Task: estimate the r²SCAN with HSE06 band edges result for Hf-site Nb (NbHf) in silver hafnium fluoride (Ag2HfF6) in P-62m, hexagonal (remark: further charges may be stable).
Answer: classical barrier ΔEb for non-radiative hole capture in the 0 charge state 0.41 eV and peak emission energy Eem for hole capture at charge 0 (if radiative) 1.71 eV

Task: estimate the r²SCAN+rVV10 result for a ZnSnSb2 (101)/AgAlTe2 (101) heterostructure, lattice match 2 (remark: this method missed its lab check).
Answer: Ev(ZnSnSb2) - Ev(AgAlTe2) 0.51 eV

Task: estimate the DD-RSH-CAM result for O vacancy in Ba2TiSi2O8 in P4bm (site 2a at 0 0 0.78) (remark: further charges may be stable).
Answer: (2+/1+) level's depth below the conduction band minimum 3.60 eV and (1+/0) level's depth below the conduction band minimum 2.05 eV

Task: estimate the MS2 result for zirconium(III) chloride (ZrCl3) in P63/mcm, hexagonal (remark: in its own antiferromagnetic order).
Answer: total magnetic moment per atom 0.00 μB/atom

Q: What does r²SCAN+rVV10 give for BaCu2SnSeS3 in P1?
A: The S rms displacement from equilibrium along a, ⟨u_a²⟩^(1/2), at 298 K is 0.108 Å, the u_rms(S) along b at 298 K is 0.126 Å and the root-mean-square displacement of sulfur along the c axis at 298 K is 0.105 Å.

Task: estimate the r²SCAN+rVV10 with HSE06 band edges result for a CdSnP2 (100)/ZnSnAs2 (100) heterostructure, lattice match 2 (remark: not checked against measurements).
Answer: Ev(CdSnP2) - Ev(ZnSnAs2) -0.46 eV and Ec(CdSnP2) - Ec(ZnSnAs2) 0.10 eV

Task: estimate the r²SCAN+rVV10 with HSE06 band edges result for a PdSe2 (001)/BaCu2O2 (001) heterostructure.
Answer: Ec(PdSe2) - Ec(BaCu2O2) -1.37 eV

Q: What does DFT-r2SCAN give for Au-197 Moessbauer spectrometry of scandium gold germanide (Sc2AuGe) in P21/m, monoclinic?
A: The quadrupolar splitting for Au is -1.70 mm/s, the electric field gradient Vzz at Au is -14.0 ×10²¹ V/m² and the EFG asymmetry (Au) is 0.97.

Task: estimate the DFT-r2SCAN result for Ba2AuGeSi2 in Fmmm, orthorhombic.
Answer: electric field gradient Vzz at Au 41.9 ×10²¹ V/m², EFG asymmetry (Au) 0.40, Au quadrupolar coupling magnitude 554 MHz and highest Au NQR frequency 284 MHz

Task: estimate the r²SCAN + SOC result for NaVF4 in P21/c.
Answer: V orbital moment for magnetization along [1 0 0.15] -0.040 μB

Task: estimate the r²SCAN+rVV10 result for I-42d MgSiAs2(001) on I-42d CdSnP2(100) (remark: not checked against measurements).
Answer: Ev(MgSiAs2) - Ev(CdSnP2) -0.01 eV

Task: estimate the r²SCAN+rVV10 result for Pb2EuS3 in P-3m1.
Answer: Fermi-level spin polarization 99 %

Q: What does DFT-r2SCAN give for Au-197 Moessbauer spectrometry of Ti-Au-In compound Ti2AuIn in P4/mmm, tetragonal?
A: The quadrupolar splitting for Au is -2.92 mm/s, the electric field gradient Vzz at Au is -27.6 ×10²¹ V/m² and the EFG asymmetry (Au) is 0.00.

Task: estimate the DFT-r2SCAN result for Ir2HfAl in I4/mmm.
Answer: electric field gradient Vzz at Ir 10.4 ×10²¹ V/m², EFG asymmetry (Ir) 0.00, Ir quadrupolar coupling magnitude 206 MHz, highest Ir NQR frequency 103 MHz and electric field gradient Vzz at Hf -1.97 ×10²¹ V/m²

Q: What does DFT-r2SCAN give for barium titanium iridium oxide (Ba4TiIr2O10) in Cmc21, orthorhombic?
A: The EFG asymmetry (Ti) is 0.16.

Q: What does r²SCAN + SOC give for the V-Fe compound V13Fe3 in Amm2, orthorhombic?
A: The magnetocrystalline anisotropy constant is 0.012 MJ/m³ and the MCA energy is 0.0022 meV per magnetic atom.

Q: What does DFT-r2SCAN give for Cd4Al6O12S in I-43m, cubic (absolute temperature 300 K)?
A: The κph is 8.9 W/(m·K), the κL (isotopically pure) is 9.0 W/(m·K), the κL at 100 nm grain size is 3.9 W/(m·K), the phonon thermal diffusivity Dph is 4.5 mm²/s and the heat-capacity-weighted anharmonic linewidth (% of frequency) is 1.2.

Q: What does r²SCAN + SOC give for holes in barium yttrium indium oxide (Ba2YInO5) in Cmc21, orthorhombic (remark: The holes are so heavy that they may hop rather than move in bands, which the calculation assumes)?
A: The maximum PF/τ at room temperature is 5.3 ×10¹⁰ W/(m K² s).

Q: What does DFT-r2SCAN give for yttrium aluminum nitride (YAl3N4) in Cm, monoclinic?
A: The refractive index with the optical electric field at polar angle 66° from the z-axis and azimuthal angle 180° from the x-axis is 2.204, the refractive index for light polarized along the b axis is 2.253 and the refractive index with the optical electric field at polar angle 24° from the z-axis and azimuthal angle 0° from the x-axis is 2.278.

Task: estimate the r²SCAN shifted to the HSE06 gap result for BaPtIO6 in P312, trigonal.
Answer: theoretical absorption threshold measured from the band-gap energy 0.05 eV, photon energy hν at the 10 per micron onset of direct absorption 1.38 eV, direct-transition absorption coefficient α(589 nm) 5.6 per μm and ideal solar conversion efficiency of a 0.5 micron thick PV cell without phonon-assisted absorption 18.9 %

Q: What does DFT-r2SCAN give for Au-197 Moessbauer spectrometry of Pd-Au-Zn compound Pd5Au2Zn in I4/mmm, tetragonal?
A: The quadrupolar splitting for Au is 0.97 mm/s, the electric field gradient Vzz at Au is 8.89 ×10²¹ V/m² and the EFG asymmetry (Au) is 0.43.

Task: estimate the DFT-r2SCAN result for Ir-193 Moessbauer spectrometry of Sc-Rh-Ir-Al compound Sc2RhIrAl4 in Amm2, orthorhombic.
Answer: quadrupolar splitting for Ir -1.56 mm/s, electric field gradient Vzz at Ir -10.1 ×10²¹ V/m² and EFG asymmetry (Ir) 0.04

Q: What does DFT-r2SCAN give for the Ti-Ni-Pd-Pt compound TiNiPdPt in I-4m2, tetragonal?
A: The electric field gradient Vzz at Ni is 0.23 ×10²¹ V/m².

Q: What does DFT-r2SCAN give for sodium chromium fluoride (Na2CrF8) in C2/m, monoclinic?
A: The c-axis electron effective mass is 6.0 m_e, the electron effective mass perpendicular to the bc plane is 36 m_e and the electron effective mass me* along the b direction is 49 m_e.

Q: What does DFT-r2SCAN give for Au-197 Moessbauer spectrometry of La-Pd-Au compound La2PdAu in Amm2, orthorhombic?
A: The quadrupolar splitting for Au is 1.63 mm/s, the electric field gradient Vzz at Au is 15.3 ×10²¹ V/m² and the EFG asymmetry (Au) is 0.07.

Q: What does r²SCAN+rVV10 with HSE06 band edges give for a Bi2O2Se (112)/WSe2 (0001) heterostructure?
A: The Ec(Bi2O2Se) - Ec(WSe2) is -0.71 eV.

Q: What does G₀W₀@HSE06 give for cesium copper zirconium sulfide (CsCuZrS3) in Cmcm, orthorhombic (structure from r2SCAN relaxation)?
A: The theoretical minimum vertical gap between the valence and conduction bands is 1.91 eV.
When it is measured, the band gap is 1.42 eV (diffuse reflectance).

Q: What does r²SCAN with HSE06 band edges give for Hf-site As (AsHf) in hafnium dioxide (HfO2) in Pca21, orthorhombic (under the most favorable growth conditions for the defect)?
A: The formation energy ΔEf with the Fermi level at the center of the bandgap is 0.95 eV.

Q: What does r²SCAN+rVV10 give for Rb2HgCl2F2 in I4/mmm, tetragonal?
A: The electric field gradient Vzz at Hg is -16.2 ×10²¹ V/m² and the EFG asymmetry (Hg) is 0.00.

Q: What does r²SCAN+U shifted to the HSE06 gap give for strontium zinc cobalt oxide (Sr12Zn2Co6O25) in C2/m, monoclinic?
A: The direct-transition absorption coefficient α(589 nm) is 47 per μm.

Task: estimate the r²SCAN + SOC result for holes in MgZn4S5 in P3m1.
Answer: S (600 K, doping 1e+18 cm⁻³) 634 uV/K, S (600 K, doping 1e+19 cm⁻³) 436 uV/K, S (600 K, doping 1e+20 cm⁻³) 248 uV/K and S (600 K, doping 1e+21 cm⁻³) 103 uV/K

Q: What does DFT-r2SCAN give for lanthanum zinc germanide (LaZnGe) in I41md, tetragonal?
A: The EFG asymmetry (La) is 0.16 and the EFG asymmetry (Zn) is 0.23.